DFT (PBE) gives rock-salt CaS a lattice constant a of 5.707 Å, a density of 2.577 g/cm³, a mean distance to the nearest neighbour of 2.854 Å and a shortest distance from Ca to another atom of 2.854 Å. Measurements on it find a = 5.695 Å (powder, 298 K) and a density of 2.58 g/cm³ (oldhamite, cubic). DFT (PBE) gives tetragonal RuFeSi2 (P4/mmm) (at 6 GPa) a lattice constant a of 2.846 Å, a lattice constant c of 5.663 Å, a density of 7.714 g/cm³, a mean distance to the nearest neighbour of 2.440 Å and a mean distance from the Si site to its 14 nearest neighbours of 2.624 Å. DFT (PBEsol) gives CaCu5-type LaNi5 (P6/mmm) (+0.8% biaxial strain in the (0001) plane) a lattice constant a of 4.956 Å, a lattice constant c of 3.898 Å, a density of 8.659 g/cm³, a mean distance to the nearest neighbour of 2.492 Å, a shortest distance from Ni to its first shell of neighbours of 2.418 Å and a longest distance from Ni to its first shell of neighbours of 2.478 Å. Measurements on unstrained LaNi5 (CaCu5 type, P6/mmm) find a = 5.017, c = 3.977 Å (298 K). Measurements on unstrained LaNi5 (P6/mmm) find a density of 8.3 g/cm³. DFT (PBE) gives FePtNi6 (Fm-3m) (-2% biaxial strain in the (111) plane) a lattice constant a of 7.146 Å, a density of 10.99 g/cm³, a mean distance to the nearest neighbour of 2.498 Å, a shortest distance from Pt to its first shell of neighbours of 2.498 Å, a longest distance from Pt to its first shell of neighbours of 2.554 Å and a strain normal to the (111) plane of 1.287 %. r2SCAN meta-GGA predicts that monoclinic Ti5MoN6 (C2/m) (-2.4% uniaxial strain along [001]) has a lattice constant a of 9.571 Å, a lattice constant b of 4.265 Å, a lattice constant c of 5.876 Å, a density of 6.102 g/cm³, a mean distance to the nearest neighbour of 2.088 Å and a shortest distance from Mo to its first shell of neighbours of 2.132 Å. DFT (PBE) gives α-TeVO4 a lattice constant a of 5.122 Å, a lattice constant b of 5.006 Å, a lattice constant c of 12.76 Å, a density of 5.139 g/cm³, a mean distance to the nearest neighbour of 1.866 Å and a β of the conventional cell of 106.6 °. In the lab, it shows a = 4.379, b = 13.502, c = 5.446 Å (beta, monoclinic zigzag chain, single crystal, P21/c setting, crystal structure determination, on the paper's own axes). DFT (PBE) gives hexagonal Zr9V4Rh (P63/mmc) a lattice constant a of 8.899 Å and a lattice constant c of 8.138 Å. DFT (PBEsol) gives T1-Mo5Si3 (+1.5% biaxial strain in the (110) plane) a lattice constant a of 9.636 Å, a lattice constant c of 4.943 Å, a density of 8.165 g/cm³, a mean distance to the nearest neighbour of 2.514 Å, a shortest distance from Mo to its first shell of neighbours of 2.469 Å and a longest distance from Mo to its first shell of neighbours of 3.265 Å. Measurements on unstrained Mo5Si3 (tetragonal D8m (W5Si3 type), I4/mcm) find a = 9.648, c = 4.903 Å (300 K, powder XRD refinement). Measurements on unstrained Mo5Si3 (tetragonal, I4/mcm) find a density of 8.24 g/cm³. DFT (PBE) gives tetragonal La2TiVO6 (P4/mmm) a lattice constant a of 3.937 Å, a lattice constant c of 7.857 Å, a density of 6.446 g/cm³ and a mean distance to the nearest neighbour of 2.121 Å. PBE+D3(BJ) predicts that monoclinic HfPtSe4 (P2/m) has a lattice constant a of 5.895 Å, a lattice constant b of 3.738 Å, a lattice constant c of 6.102 Å, a density of 8.520 g/cm³, a mean distance to the nearest neighbour of 2.574 Å and a β of the conventional cell of 92.20 °. DFT (PBE) gives trigonal Ga3NPAs (P3m1) (-2.4% biaxial strain in the (11-20) plane) a lattice constant a of 3.694 Å, a lattice constant c of 9.011 Å, a density of 5.025 g/cm³, a mean distance to the nearest neighbour of 2.169 Å, a shortest distance from N to its first shell of neighbours of 1.954 Å and a longest distance from N to its first shell of neighbours of 2.252 Å. DFT (PBEsol) gives Sn4Ge3Si5 (Cm) (at 6 GPa) a lattice constant a of 9.820 Å, a lattice constant b of 4.060 Å, a lattice constant c of 15.51 Å, a density of 4.715 g/cm³, a mean distance to the nearest neighbour of 2.405 Å and a shortest distance from Si to its first shell of neighbours of 2.346 Å. DFT (PBEsol) gives cubic CrS2 (Fd-3m) a lattice constant a of 9.299 Å, a density of 3.837 g/cm³, a mean distance to the nearest neighbour of 2.319 Å, a shortest distance from S to its first shell of neighbours of 2.319 Å and a longest distance from S to its first shell of neighbours of 2.319 Å. r2SCAN meta-GGA gives PtAu (P-6m2) (-1% uniaxial strain along [0001]) a lattice constant a of 2.812 Å, a lattice constant c of 4.781 Å, a density of 19.89 g/cm³, a mean distance to the nearest neighbour of 2.812 Å, a shortest distance from Au to its first shell of neighbours of 2.812 Å and a longest distance from Au to its first shell of neighbours of 2.889 Å. DFT (PBE) predicts that tetragonal Sr2TiTaO6 (P4/mmm) has a lattice constant a of 4.011 Å, a lattice constant c of 8.034 Å, a density of 6.423 g/cm³, a mean distance to the nearest neighbour of 2.149 Å, a shortest distance from Sr to its first shell of neighbours of 2.727 Å and a longest distance from Sr to its first shell of neighbours of 2.955 Å. r2SCAN meta-GGA gives tetragonal TiWRu2 (P4/mmm) (-1.5% biaxial strain in the (001) plane) a lattice constant a of 2.933 Å, a lattice constant c of 6.699 Å, a density of 12.50 g/cm³, a mean distance to the nearest neighbour of 2.632 Å, a shortest distance from Ru to its first shell of neighbours of 2.596 Å and a longest distance from Ru to its first shell of neighbours of 3.124 Å.